{"compound": "Ti2BiSb3", "space_group": "#42", "system": "under biaxial strain of +1% in the (001) plane", "method": "GAM", "volume per atom [Å^3/atom]": 22}
{"compound": "H3PO4", "space_group": "#8", "system": "under an applied pressure of 4 GPa", "method": "HSE06+D3", "volume per atom [Å^3/atom]": 8, "lab value": "H3PO4 (P212121) at ambient pressure: volume 8.55 Å³/atom (295 K, diffraction)"}